First-principles data

| formula | symmetry | system | functional | remark | result | observed |
|---|---|---|---|---|---|---|
| zinc-blende Si0.5Ge0.5 | - | - | WC | - | Debye temperature (elastic) 456.7 K | - |
| alpha-gallium | - | with +2.4% equibiaxial strain applied parallel to (100) | r²SCAN | - | N(E) within ~0.4 eV of EF 0.220 states/eV per atom | - |
| alpha-gallium phosphate | - | - | LDA | - | enthalpy of formation -2.5 eV/atom | formation enthalpy -1413 kJ/mol (trigonal) |
| HfZrCN | R3m | (11-20) surface, 9.7 Å film | r²SCAN | - | work function Φ 3.1 eV | - |
| ordered Mg0.4Zn0.6S | R3m, rhombohedral | (11-20) facet, thickness t = 5.8 Å | GGA-PBEsol | - | E_vac − E_CBM 3.3 eV | - |
| ScInAl2N4 | R-3m, rhombohedral | (11-20) facet, thickness t = 6.2 Å | rev-vdW-DF2 | doubtful: it includes the strain energy of another functional's geometry | surface energy 2.2 J m⁻² | - |
| LiSnSb | Cmc21, orthorhombic | (100) facet, thickness t = 6.4 Å | GGA-PBEsol | - | E_vac − E_CBM 3.7 eV | - |
| HfMoO5 | Pmc21, orthorhombic | - | GGA-PBEsol | - | ρ 4.828 g/cc; mean nearest-neighbour distance 1.833 Å; a-axis lattice constant 3.486 Å; lattice parameter b 11.76 Å; c lattice constant 5.949 Å; average bond length from Mo to its 4 closest atoms 1.797 Å | - |
| cubic CsO4Cl | F-43m | (001) surface, 8.1 Å film | r²SCAN | - | mean nearest-neighbour distance 1.753 Å; height difference between the highest and lowest nuclei in the film 5.661 Å; closest atom–atom distance 1.444 Å | - |
| ordered Mg0.2Cd0.8Ag | P4/mmm, tetragonal | Ag-site Pd (Pd_Ag) (site 2 of 3), Pd doping level: 10% | GGA-PBEsol | - | N(E) within ~0.4 eV of EF 0.271 states/eV per atom | - |
| InSb3Te6 | Cm, monoclinic | two-dimensional crystal, 2 layers thick | PBE+D3(BJ) | doubtful | valence band maximum below the vacuum level 4.7 eV | - |
| Hf3TiC2N2 | P4mm, tetragonal | - | PET-OMAD-S (machine-learned potential) | without LO-TO splitting | ω_max(Γ) 633 cm-1 | - |
| Ba2PdO3 | Immm | - | GGA-PBE | - | volume per atom 18 Å^3/atom | volume 17.39 Å³/atom (diffraction) |
| FeCo2 | - | (0001) film, about 12 Å thick ({111} on the underlying cubic axes), with Ir for the outermost Co | PW91 | - | calculated energy band gap 0.0 eV | - |
| GaSBr | - | two-dimensional crystal | GGA-PBEsol | - | a-axis lattice constant 3.528 Å; lattice parameter b 4.993 Å; height difference Δz between the highest and lowest atoms 5.584 Å | - |
| Y3InP2N2 | P4/mmm | - | GGA-PBEsol | - | volume per atom 18 Å^3/atom | - |
| InB3P2Sb2 | Pm | - | GGA-PBE | - | a-axis lattice constant 5.460 Å; lattice parameter b 3.347 Å; c lattice constant 8.382 Å; ρ 5.183 g/cc; mean nearest-neighbour distance 2.076 Å; average distance from In to the nearest atom 2.411 Å | - |
| cobalt (Co) | Fm-3m, cubic | - | GGA-PBEsol | - | N(E) within ~0.4 eV of EF 1.134 states/eV per atom; spin polarization near the Fermi level -62.37 %; max. atomic spin moment ms 1.631 Bohr magnetons | Co (cubic close-packed (fcc), nanocrystalline, Fm-3m): ordered moment 1.8 μB (film, 21.6 nm, for Co, 300 K, SQUID magnetometry) |
| ordered Ge1.5Si1.5N4 | P-6, hexagonal | Ge-site Sb (Sb_Ge), 1-in-6 replacement | GGA-PBEsol | - | a-axis lattice constant 7.877 Å; c lattice constant 3.039 Å; average distance from the dopant site to its 4 nearest neighbors 2.045 Å | - |
| HfNbZr2Ti2N6 | Pm, monoclinic | Zr-site vanadium (site 1 of 2), 1-in-4 replacement | HSE06 | - | total magnetic moment per cell 1.454 Bohr magnetons; max. atomic spin moment ms 1.714 Bohr magnetons | - |
| BaLaGaO4 | P212121, orthorhombic | - | PBE+D3(BJ) | doubtful: it includes the strain energy of another functional's geometry | enthalpy of formation -2.8 eV/atom | - |
| Si3C | Imm2, orthorhombic | neutral C vacancy (V_C), supercell of 40 atoms, under silicon-rich conditions | r²SCAN | - | defect formation energy 1.2 eV | - |
| TiNbCN | P4/mmm, tetragonal | - | GGA-PBE | - | enthalpy of formation -1.1 eV/atom | - |
| GeBiSbTe4 | R3m | sheet, 1 layer | HSE06 | doubtful: the step to a band edge, which was taken from another method's bands, may not hold here | valence band maximum below the vacuum level 5.4 eV | - |